Calculated properties

1. tantalum hafnium niobium carbide Ta4HfNbC6 (#65): DFT-PBE average volume per atom 11.4 Å³/atom
2. W3GeSi5 (Imm2): DFT-PBE a 3.251 Å, b lattice parameter 9.762 Å, unit-cell parameter c 7.937 Å, density 10.08 g/cm3, average nearest-neighbor distance 2.607 Å, min. internuclear distance 2.594 Å
3. GeSSe (#156), sheet, 3 layers: PBE+D3(BJ) (remark: doubtful) workfunction 5.56 eV
4. CrB-type SrSi: PET-OMAD-S (machine-learned potential) ΔE_f -0.52 eV per atom; vs measured: formation enthalpy = -103.4 kJ/mol (powder, 298 K, Knudsen effusion mass spectrometry and weight loss)
5. Cd2SSe(11-20) surface (#156), 8.4 Å film: rVV10 conduction band minimum below the vacuum level 4.45 eV
6. tantalum vanadium carbide Ta2VC3 (#164): revPBE computed energy gap 0.00 eV
7. intermetallic W5Mo2(100) surface (#69), 7.9 Å film: DFT-r2SCAN (remark: doubtful: it includes the strain energy of another functional's geometry) surface energy per unit area 4.09 J/m^2
8. silver copper sulfide AgCuS2 (#14), (010) slab, 4.8 Å film: DFT-PBE surface energy per unit area 0.47 J/m^2